1. IrNbTi2 (Ama2): r2SCAN+D3(BJ)-ATM density of states within about 0.2 eV of the Fermi energy 0.951 states/eV per atom
2. GaInB2N4 (I-42m), [001] axis strained uniaxially by +0.8%: PET-OMat-S (machine-learned potential) atomic volume 9.4 Å^3/atom
3. NbRbO3 (R3m): r²SCAN static dielectric constant ε_0 19.7; vs experiment: NbRbO3 (Amm2): static permittivity 76 (powder, 200 K, dielectric measurement)
4. GeSi6C (P3m1), on the lattice of SnSi6C: PET-OMat-S (machine-learned potential) lowest zone-center optical phonon frequency (negative if imaginary) 80.62 cm-1
5. CsKPdI2Cl2 (P2/m): GGA-PBEsol K_0 11 GPa
6. V4NbZr (F-43m): optB88-vdW density of states within about 0.2 eV of the Fermi energy 1.718 states/eV per atom
7. Hg2BrI (P42cm): r2SCAN+D3(BJ) formation energy -0.11 eV atom⁻¹
8. AlIn4As5 (I-4m2): LAK calculated direct band gap 0.931 eV
9. K3ClBr2 (P-3m1), at 0.5 GPa: MS2 atomic volume 33.6 Å^3/atom
10. Sc4GeSe2Te (P2/m): DFT-LDA atomic volume 20.5 Å^3/atom
11. HgAg2GeS2Te2 (Fmm2), in the Ag2HgSnS2Te2 lattice: HSE12+SOC (remark: doubtful) calculated direct band gap 0.730 eV
12. Al3InAs4 (Amm2): PET-OMat-S (machine-learned potential) atomic volume 24.9 Å^3/atom
13. AlScZnSSe3 (P1): SevenNet-l3i5 (machine-learned potential) Voigt–Reuss–Hill shear modulus 12.30 GPa, VRH Young's modulus 32.26 GPa, Poisson's ratio ν_H in the Hill approximation 0.312, polycrystalline P-wave velocity 3.514 km/s, polycrystalline shear wave velocity 1.837 km/s, θ_D from the mean sound velocity 205.3 K
14. Lu4S (R-3m): r²SCAN atomic volume 26.2 Å^3/atom
15. In2Au4YLa5 (I4mm): GGA-PBEsol K_0 68 GPa
16. Co4Cr3Ge2 (P-3m1): GGA-PBEsol elastic modulus C13 134.5 GPa, elastic modulus C33 420.0 GPa, elastic modulus C44 73.02 GPa, largest single-site spin moment (m_max) 2.088 Bohr magnetons, Poisson's ratio ν_H in the Hill approximation 0.353, polycrystalline P-wave velocity 6.152 km/s